First-principles data

Q: What does r2SCAN give for cubic Co3Au intermetallic (Pm-3m, No. 221)?
A: The V/N is 13 Å³ per atom.

Q: What does MACE-MPA-0 (machine-learned potential) give for hexagonal strontium oxide SrO (P63/mmc, No. 194) (wurtzite starting geometry)?
A: The V/N is 21 Å³ per atom.
In the lab, SrO (Fm-3m) shows a volume of 17.19 Å³/atom (298 K, diffraction).

Task: estimate the PBEsol result for tetragonal hafnium tantalum carbide HfTaC2 (P-4m2, No. 115) ((100) plane strained biaxially by +2%).
Answer: V/N 15 Å³ per atom

Q: What does r2SCAN give for InGaAlN3 (I4mm)?
A: The V/N is 11 Å³ per atom.